Crystal	Space group	Theory	Result	observed
CaLa₆Zn₅	Cmmm	DFT-r2SCAN	enthalpy of formation -0.24 eV/atom	-
Sr₂CeZrO₆	P2₁/c	DFT-r2SCAN	Vzz(Sr) -5.18 ×10²¹ V/m²; strontium electric field gradient (EFG) asymmetry parameter 0.11; magnitude of the Sr quadrupole coupling constant 38.2 MHz; highest zero-field quadrupole resonance frequency of the Sr nuclei 6.37 MHz; Vzz(Ce) 4.29 ×10²¹ V/m²; cerium electric field gradient (EFG) asymmetry parameter 0.08	-
Rb₂GeO₃	P2₁/c	DFT-HSE06	calculated direct band gap 4.81 eV; calculated band-gap energy (incl. SOC) 4.80 eV	-
La₃BiCu₂O₈	P4mm	DFT-r2SCAN	mean atomic volume 14.2 Å^3/atom	-
ordered AgI₀.₅Cl₀.₅	I4̄2d	r2SCAN+rVV10	hole effective mass in the ab plane 1.7 mₑ; c-axis hole effective mass 1.3 mₑ	-
GdHS	P6̄m2	DFT-r2SCAN	total magnetic moment per atom 0.00 Bohr magnetons per atom	-
Cu3Zn2Si	P63/mmc	DFT-r2SCAN	ρλ along the worst axis 15.1 ×10⁻¹⁶ Ω m²	-
Sr₃NiIn₃	C2/m	DFT-r2SCAN	mean atomic volume 30.6 Å^3/atom	-
Sr₂Ir₃CuAs₄	P4̄m2	DFT-r2SCAN	Fermi-level DOS including spin-orbit effects 0.52 per eV per atom	-
ordered Sr₀.₇₅Ca₀.₂₅Se	P4/mmm	r2SCAN+rVV10	Se 4p orbital occupancy per atom 5.5; occupied Se 4p band center relative to the valence band maximum -1.27 eV	-
Sr3MgOs2O9	P-3m1	DFT-r2SCAN	highest spin moment in any atom-centred sphere 1.13 μ_B	-
MgZr₈	I4/mmm	DFT-r2SCAN	spectral width of the hyperbolic regime 0.00 eV; interband ε2 averaged over 800–2500 nm 55	-
TiPtAu	P4/nmm	DFT-r2SCAN	CIE L* 78; CIELAB a* -2; CIELAB b* 0.00; metric chroma C*ab 2	-
LuTl₃	Pm3̄m	DFT-r2SCAN	absorption cross section per unit volume of a small sphere in water from 400 to 700 nm 15 μm²/μm³; absorption cross section per unit volume of a small sphere in water from 700 to 1350 nm 2.3 μm²/μm³	-
Rb6SnBr8	R-3	r2SCAN+rVV10 shifted to the HSE06 gap	direct absorption onset at α = 1 μm⁻¹ 4.35 eV; calculated absorption onset energy minus bandgap 0.08 eV; direct absorption onset at α = 10 μm⁻¹ 4.35 eV; α_dir(589 nm) 0.00 per μm; ideal solar cell efficiency for a 0.5 μm thick absorber with direct absorption only 0.0 %	-
ScPd	Pnma	DFT-r2SCAN	mean atomic volume 18.5 Å^3/atom	ScPd (Pm-3m): volume = 17.69 Å³/atom (diffraction)